formula & symmetry & system & theory & remark & result & lab value \\
\hline
monoclinic Mn$_{2}$Pd$_{3}$Au$_{6}$ (100) & C2/m & 8.6 Å thick film & WC & doubtful: it includes the strain energy of another functional's geometry & surface energy 1.75 J/m2 & - \\
Zr2WSi2 & P4/mbm & - & DFT-HSE06 & - & density of states within about 0.4 eV of the Fermi energy 0.272 states/eV per atom; frequency of the highest optical mode at Γ in the computed cell 453.7 cm-1 & - \\
tetragonal Y$_{5}$NiAu$_{4}$ (101) & P4/mmm & 6.9 Å thick film & DFT-r2SCAN & - & mean nearest-neighbour (NN) spacing 2.834 Å; separation of the film's two opposite outermost atomic planes 5.993 Å; minimum interatomic distance 2.432 Å & - \\
PdAl & P213 & Pt substituting for Pd, 1 in 16 & TM & - & density of states within about 0.4 eV of the Fermi energy 0.275 states/eV per atom & - \\
Ba2Pd6GeAs & R-3m & neutral B interstitial, 30-atom cell & DFT-PBEsol & - & maximum host-atom displacement 0.586 Å & - \\
monoclinic VSn$_{2}$NbS$_{8}$ & P2/m & tellurium-on-sulfur substitution (site 2 of 4), 1 of 16 replaced & HSE06+D3(BJ) & - & density of states within about 0.4 eV of the Fermi energy 0.052 states/eV per atom; spin polarisation near the Fermi level 34.57 %; net spin magnetization integrated over the cell 4 μB; max. atomic spin moment m$_{s}$ 1.779 μB & - \\
tetragonal RuCs₂Cl₂Br₄ & I4/mmm & - & HSE12s & doubtful & calculated largest E$_{g}$ near the Fermi energy 1.992 eV; calculated occupied-unoccupied gap 1.992 eV & - \\
hexagonal disodium diselenide & P6$_{3}$/mmc & - & PBEsol+D3 & - & E$_{f}$ -0.84 eV per atom & formation enthalpy -193.9 kJ/mol (reaction calorimetry in liquid ammonia) \\
tetragonal FeCoPt$_{4}$Ni$_{2}$ (100) & I4/mmm & 5.7 Å thick film & DFT-r2SCAN & doubtful: it includes the strain energy of another functional's geometry & surface energy 2.29 J/m2 & - \\
trigonal MoReS$_{2}$Te$_{2}$ & P3m1 & - & DFT (LDA) & - & density of states within about 0.4 eV of the Fermi energy 0.492 states/eV per atom & - \\
rhombohedral TaRh$_{3}$ (0001) & R$\bar{3}$m & 4.4 Å thick film & DFT-PBEsol & - & surface energy 2.59 J/m2 & - \\
trigonal TiPt$_{4}$Se$_{10}$ & P$\bar{3}$m1 & neutral missing platinum atom (site 1 of 2), vs. pure elements, 45 atoms/cell & HSE06+D3(BJ) & doubtful: it includes the strain energy of another functional's geometry & formation energy E$_{f}$ 4.35 eV & - \\
rhombohedral PbBi$_{2}$SnO$_{6}$ & R$\bar{3}$ & neutral tin antisite on the bismuth site, calculated in a cell of 40 atoms & DFT-HSE06 & - & calculated occupied-unoccupied gap 0.000 eV & - \\
monoclinic Sn$_{5}$Te$_{6}$ (110) & C2/m & 18.6 Å thick film & HSEsol & - & WF 4.85 eV & - \\
trigonal InGaSSe & P3m1 & nanosheet, thickness 1 layer & r²SCAN+D3(BJ) & doubtful & conduction band minimum below the vacuum level 4.34 eV & - \\
monoclinic SnGeS$_{2}$Se$_{2}$ & P2$_{1}$/m & nanosheet, 4-layer & EV93 & - & ionisation energy 5.54 eV & - \\
orthorhombic Mo$_{2}$Si$_{3}$Ge & Amm2 & - & DFT-PBEsol & - & volume 13.7 Å³/atom & - \\
hexagonal NiWP$_{2}$ (10$\bar{1}$0) & P6$_{3}$/mmc & 14.4 Å thick film & HSEsol & doubtful: it includes the strain energy of another functional's geometry & surface energy 2.18 J/m2 & - \\
tetragonal PdNiSn$_{4}$ (101) & P4/mmm & 14.6 Å thick film & DFT-PBEsol & - & density of states within about 0.2 eV of the Fermi energy 0.453 states/eV per atom & - \\
tetragonal YNiAl$_{5}$ & P4/mmm & hafnium-on-yttrium substitution, 16.7% Hf doping & MS-PBEl & - & density of states within about 0.4 eV of the Fermi energy 0.330 states/eV per atom & - \\
CoCr2Te4 & - & (001) film, about 12 Å thick (on the ordered crystal's own axes), with S for the outermost Te & DFT-HSE06 & - & total magnetic moment per atom 1.02 μB per atom & - \\
trigonal CsHgInCl$_{6}$ & P312 & - & DFT-PBEsol & without LO-TO splitting & maximum zone-center phonon frequency (no LO-TO splitting) 260 cm-1 & - \\
trigonal MnSeTe & P3m1 & nanosheet, 2-layer & DFT (LDA) & - & density of states within about 0.2 eV of the Fermi energy 0.673 states/eV per atom; spin polarisation near the Fermi level -43.77 %; max. atomic spin moment m$_{s}$ 2.451 μB; magneto-crystalline anisotropy energy per atom (positive values indicate an easy axis) 0.054 meV per atom; areal magnetocrystalline anisotropy energy density of the film (easy axis positive) 0.505 mJ/m²; orbital moment m$_{orb}$ of the most strongly magnetic element 0.049 μB & - \\
alpha-Sr2VO4 & I4/mmm & (100) surface, 3.8 Å film & DFT-HSE06 & - & max. atomic spin moment m$_{s}$ 0.810 μB & - \\